HSE06 run on ottemannite Sn2S3 (Pnma) finished: formation energy from the elements = -0.43 eV/atom; vs expt.: formation enthalpy -254 kJ/mol (at 298 K, by Knudsen effusion)